Sb4SSeTe4 (#8)
functional: rev-vdW-DF2
energy of formation: -0.17 eV/atom

W3SnS4Se4 (#6)
functional: HSE
density of states within about 0.4 eV of the Fermi level: 0.155 states/eV per atom

In3Al2N5 (R-3m), neutral In vacancy (site 2 of 2), 40-atom cell
functional: DD-r2SCANH
calculated widest gap near the Fermi level: 2.053 eV
calculated gap between filled and empty levels: 0.000 eV
net spin moment of the cell: 3 μB
largest spin moment on one atom: 0.187 μB
lab value: Al0.40In0.60N (alloy, P63mc): optical gap 2.3 eV (film, 298 K, apparent gap, high residual carrier concentration, optical transmittance)

delafossite ScCuO2 (R-3m), (11-20) surface, 6.4 Å film
functional: r2SCAN+D3(BJ)-ATM
calculated band gap: 2.52 eV
lab value: bulk ScCuO2 (3-layer polytype, R-3m): optical gap 3.88 eV (powder, UV-vis absorption spectra)